Calculated properties

We ran GGA-PBE on bismuth-V and found that its DOS at the Fermi level is 0.690 states/eV per atom and its mean Fermi velocity ⟨v_F⟩ is 13.18 10⁵ m/s.
When HgPb2Sn in Cm (external pressure of 4.5 GPa) is calculated with LDA (VWN), the DOS at the Fermi level is 0.466 states/eV per atom and the mean Fermi velocity ⟨v_F⟩ is 10.90 10⁵ m/s.
We ran GGA-PBE on iron in Fm-3m (remark: doubtful) and found that its DOS at the Fermi level is 1.724 states/eV per atom and its mean Fermi velocity ⟨v_F⟩ is 3.599 10⁵ m/s.
We ran GGA-PBE on SiTi in Fm-3m and found that its DOS at the Fermi level is 0.280 states/eV per atom and its mean Fermi velocity ⟨v_F⟩ is 3.229 10⁵ m/s.
We ran PBE+U on WTiO4 in Cmmm and found that its DOS at the Fermi level is 0.576 states/eV per atom.
We ran vdW-DF-C09 on TaIrAl2 in I-4m2 (at the lattice parameters of TaNiAl2) and found that its DOS at the Fermi level is 0.537 states/eV per atom and its mean Fermi velocity ⟨v_F⟩ is 3.621 10⁵ m/s.
When CuZnAlAs2 in Pmmm is calculated with PBE+D3(BJ), the DOS at the Fermi level is 0.472 states/eV per atom.
We ran revPBE on NiTi2S2Se2 in C2/m and found that its DOS at the Fermi level is 0.313 states/eV per atom.
When MnCo in P4/mmm (-2% (110) biaxial strain) is calculated with GGA-PBEsol, the DOS at the Fermi level is 1.072 states/eV per atom, the mean Fermi velocity ⟨v_F⟩ is 3.654 10⁵ m/s, the spin polarisation near the Fermi level is 35.72 %, the highest spin magnetic moment among all atomic sites is 0.831 μ_B, the elastic strain energy is 12.27 meV/atom and the direction-averaged in-plane stress σ_ip (positive for tension) is -10.03 GPa.
We ran GGA-PBE on face-centered cubic cobalt and found that its DOS at the Fermi level is 1.243 states/eV per atom, its mean Fermi velocity ⟨v_F⟩ is 3.646 10⁵ m/s, its spin polarisation near the Fermi level is -75.47 %, its Hill-averaged shear modulus G_H is 101.5 GPa, its aggregate Young's modulus Y (VRH) is 263.0 GPa and its elastic tensor component C11 is 292.7 GPa. In the lab, it shows a Young's modulus of 199.7 GPa (β (fcc), 298 K) and a C11 of 225 GPa (298 K). In the lab, Co (P63/mmc) shows a shear modulus of 74.82 GPa (polycrystal, 298 K).
We ran TPSS on Ir2TlSi2 in P-3m1 and found that its DOS at the Fermi level is 0.265 states/eV per atom.
When TaW in Cmmm is calculated with GGA-PBEsol, the DOS at the Fermi level is 0.767 states/eV per atom and the mean Fermi velocity ⟨v_F⟩ is 6.295 10⁵ m/s.
When Zr3TiZnAl3 in Pm is calculated with GGA-PBEsol (remark: doubtful), the DOS at the Fermi level is 0.849 states/eV per atom.
We ran GGA-PBE on Ta2NbSi6 in C222 (at 7.5 GPa) and found that its DOS at the Fermi level is 0.348 states/eV per atom.
We ran GGA-PBEsol on MoC2 in I4/mmm and found that its DOS at the Fermi level is 0.535 states/eV per atom and its mean Fermi velocity ⟨v_F⟩ is 5.738 10⁵ m/s.
When PdPtGeSi in Pm (external pressure of 10 GPa) is calculated with DFT-LDA, the DOS at the Fermi level is 0.240 states/eV per atom.